Calculated properties

hybrid DFT (HSE06) predicts that ordered AlP0.5Sb0.5 in R3m, rhombohedral (-4.5% biaxial strain in the (10-10) plane, other dimensions held) has a calculated minimum direct band gap of 0.979 eV.
hybrid DFT (HSE06) predicts that InGaAl2Sb2As2 in Cm, monoclinic (+3.6% uniaxial strain along [010], other dimensions held) has a calculated minimum direct band gap of 0.856 eV, an E_strain of 11.43 meV atom⁻¹ and a uniaxial tensile stress (negative in compression) of 3.621 GPa.
DFT-PBEsol predicts that HfSiO4 in P21/m, monoclinic has a calculated minimum direct band gap of 5.189 eV.
DFT-PBEsol gives Na2CsNbO4 in I-42m, tetragonal (-2% biaxial strain in the (001) plane) a calculated minimum direct band gap of 3.917 eV.
DD-RSH-CAM predicts that LiTiRhGe in F-43m (on the lattice of LiHfRhGe) has a calculated minimum direct band gap of 1.961 eV.
GW (G0W0 from HSE06) gives Cs2SnHgBr6 in R-3, rhombohedral (+3.6% biaxial strain in the (0001) plane, other dimensions held) a calculated minimum direct band gap of 2.353 eV.
DD-RSH-CAM predicts that BaMgPH in P63mc, hexagonal has a calculated minimum direct band gap of 2.761 eV.
DD-RSH-CAM predicts that In2PbBr2I2 in C2/m has a calculated minimum direct band gap of 2.178 eV.
SCAN predicts that BeMg4Se5 in I-4, tetragonal (on the lattice of BeCd4Se5) has a calculated minimum direct band gap of 3.063 eV.
When unstrained MgSnN2 (alloy, Fm-3m) is measured, the band gap is 2.3 eV. hybrid DFT (HSE06) predicts that MgSnN2 in I-42d, tetragonal (-2% uniaxial strain along [100]) has a calculated minimum direct band gap of 2.148 eV.
HSE06+D3(BJ) predicts that Sn2GeS3Se3 in P3m1, trigonal has a calculated minimum direct band gap of 1.383 eV, a directional harmonic mean hole mass ⟨1/mh*⟩⁻¹ of 0.526 m₀, a Hill shear modulus of 25.63 GPa, an E_Hill of 64.10 GPa, an elastic stiffness coefficient c11 of 134.4 GPa and an elastic stiffness coefficient c12 of 42.31 GPa.
GW (G0W0 from r2SCAN) gives Na2CaCd2Te4 in C2/m, monoclinic a calculated minimum direct band gap of 2.361 eV.
evGW0@r2SCAN gives Sn2O3 in C2/m, monoclinic (+2% biaxial strain in the (001) plane) a calculated minimum direct band gap of 3.391 eV.
DFT (r2SCAN) gives MgCd3HgSe5 in R3m a calculated minimum direct band gap of 0.651 eV.
Measurements on unstrained ZnS (β, F-43m) find a band gap of 3.6 eV (0 K). mBEEF gives 15R-ZnS (+4.5% biaxial strain in the (0001) plane) (remark: doubtful: a label or description may not fit the structure that was computed) a calculated minimum direct band gap of 2.654 eV.
DFT (r2SCAN) gives CsLiSnBr4Cl2 in C2, monoclinic (-3% biaxial strain in the (001) plane) a calculated minimum direct band gap of 2.725 eV.
HSE12s gives NaAlTe2 in P-4m2, tetragonal a calculated minimum direct band gap of 2.011 eV.
r2SCAN0 predicts that tetrarooseveltite (BiAsO4) (-1% biaxial strain in the (110) plane) has a calculated minimum direct band gap of 5.575 eV.
DD-r2SCANH gives RbAu in P-6m2, hexagonal a calculated minimum direct band gap of 3.647 eV.
B3LYP gives CdIn2SiO6 in R3 a calculated minimum direct band gap of 3.601 eV.
rSCAN predicts that CdZnAl4O8 in F-43m, cubic has a calculated minimum direct band gap of 3.936 eV.
r2SCAN+SOC gives CaBiS3 in C2/m (on the lattice of CaBiSe3) a calculated minimum direct band gap of 1.516 eV.
PBE0 predicts that Cd2Zn2Se3Te in C2, monoclinic has a calculated minimum direct band gap of 2.331 eV.
r2SCAN0 gives In5AlAs6 in Pmm2, orthorhombic a calculated minimum direct band gap of 1.492 eV.
hybrid DFT (HSE06) predicts that GaAlInB2N5 in Cm (-1.6% biaxial strain in the (001) plane) has a calculated minimum direct band gap of 3.277 eV.
In the lab, unstrained MgSiO3 (enstatite, Pbca) shows a band gap of 8.8 eV (300 K, normal-incidence specular reflectance). DFT (r2SCAN) gives MgSiO3 post-perovskite in Cmcm (+2% uniaxial strain along [010]) a calculated minimum direct band gap of 5.817 eV.
DFT (LDA) predicts that Al3P2Sb in I-4m2, tetragonal (+1% biaxial strain in the (001) plane) has a calculated minimum direct band gap of 1.127 eV.
hybrid DFT (HSE06) gives InGa6As5Sb2 in Imm2 (at 3 GPa) a calculated minimum direct band gap of 0.823 eV.
B3PW91 gives Sr2PtH4 in I4/mmm a calculated minimum direct band gap of 2.331 eV.
TASK predicts that pyrochlore Lu2Zr2O7 has a calculated minimum direct band gap of 3.880 eV.
DFT (LDA) predicts that AlBN2 in Cm (-0.75% biaxial strain in the (001) plane) has a calculated minimum direct band gap of 3.434 eV.
CAM-B3LYP predicts that Sc4La3BiO12 in P1, triclinic (+2% biaxial strain in the (001) plane) has a calculated minimum direct band gap of 7.674 eV.